{"compound": "tetragonal strontium iron phosphide SrFe₂P₂", "space_group": "#139", "method": "DFT (PBEsol)", "cell length a [Å]": 3.777, "c lattice constant [Å]": 11.05, "calculated density [g/cm3]": 5.501, "nearest-neighbor distance averaged over all atoms [Å]": 2.370, "shortest interatomic distance [Å]": 2.173, "experimental value": "a = 3.825, c = 11.612 Å (crystal structure determination)"}
{"compound": "orthorhombic indium bismuth selenide In₂BiSe₄", "space_group": "#74", "system": "substitutional Pb impurity at the In site (6-fold site), 1 out of 8", "method": "OFR2", "remark": "doubtful: it includes the strain energy of another functional's geometry", "substitution energy [eV]": -0.19}
{"compound": "orthorhombic SiSe2", "space_group": "Ibam", "system": "Pt substituting for Si, 1 in 12", "method": "rev-vdW-DF2", "remark": "doubtful: it includes the strain energy of another functional's geometry", "substitution energy [eV]": 2.09}
{"compound": "tetragonal hafnium copper silicide Hf₄CuSi", "space_group": "#124", "method": "HSEsol", "D(E) averaged from about 0.4 eV below to about 0.4 eV above E_F [states/eV per atom]": 0.722}
{"compound": "ScSb3S6", "space_group": "P21/m", "system": "P substituting for S (site 4 of 6), 1 in 24", "method": "r2SCAN+D3(BJ)", "cell length a [Å]": 10.90, "b lattice parameter [Å]": 3.718, "c lattice constant [Å]": 11.47, "average distance from the impurity site to its closest neighbour [Å]": 2.500, "change in average atomic volume [%]": -1.020}
{"compound": "MgCdSe2", "space_group": "R-3m", "system": "(11-20) surface, 7.9 Å film", "method": "HSEsol", "valence band maximum below the vacuum level [eV]": 5.66}
{"compound": "tetragonal La₂YSb₃O₈I₂", "space_group": "#107", "method": "SevenNet-l3i5 (machine-learned potential)", "bulk elastic modulus [GPa]": 54}
{"compound": "cubic magnesium bismuth nitride Mg₆Bi₂N", "space_group": "#225", "method": "MACE-MPA-0 (machine-learned potential)", "remark": "without LO-TO splitting", "highest-frequency Γ mode without LO–TO splitting [1/cm]": 309}
{"compound": "tetragonal intermetallic Mg₅Pd", "space_group": "#123", "system": "neutral Mg monovacancy (site 2 of 3), 24 atoms per supercell", "method": "DFT (r2SCAN)", "D(E) averaged from about 0.4 eV below to about 0.4 eV above E_F [states/eV per atom]": 0.351}
{"compound": "(110)-oriented tetragonal intermetallic CaY₂Cu surface", "space_group": "#123", "system": "slab thickness = 9.9 Å", "method": "hybrid DFT (HSE06)", "remark": "doubtful: it includes the strain energy of another functional's geometry", "surface energy [J m-2]": 0.78}
{"compound": "(100)-oriented tetragonal vanadium ruthenium germanide VRu₄Ge₃ surface", "space_group": "#139", "system": "slab thickness = 6.3 Å", "method": "DFT (PBEsol)", "D(E) averaged from about 0.2 eV below to about 0.2 eV above E_F [states/eV per atom]": 0.567, "maximum local spin moment [Bohr magnetons]": 0.000}
{"compound": "rhombohedral intermetallic Cu₄Zn₃", "space_group": "#148", "system": "substitutional Ga impurity at the Zn site, 1 out of 12", "method": "hybrid DFT (HSE06)", "substitution energy [eV]": -0.17}
{"compound": "Hf6C3N2O", "space_group": "C2/m", "system": "(100) surface, 20.5 Å film", "method": "hybrid DFT (HSE06)", "remark": "doubtful: it includes the strain energy of another functional's geometry", "surface energy [J m-2]": 2.04}
{"compound": "Ru6Ge2Si", "space_group": "P-62m", "method": "HISS", "theoretical electronic band gap [eV]": 0.00}
{"compound": "monoclinic GaAl₂P₂As", "space_group": "#8", "system": "neutral Ga self-interstitial, 36-atom host supercell, chemical potentials taken from the elemental phases", "method": "WC", "remark": "doubtful: it includes the strain energy of another functional's geometry", "energy of formation [eV]": 3.04}
{"compound": "tetragonal Li₃SbS₄", "space_group": "#121", "system": "substitutional W impurity at the Sb site, 1 out of 8", "method": "DFT-LDA", "remark": "doubtful: it includes the strain energy of another functional's geometry", "substitution energy [eV]": -0.07}